DFT results

η′-Sn5Cu6
functional: DFT-LDA
shear modulus: 47 GPa
Young's modulus: 123 GPa
measured: shear modulus = 32.68 GPa (293 K, from Young's modulus and Poisson's ratio measured in compression), Young's modulus = 112.3 GPa (η, monoclinic)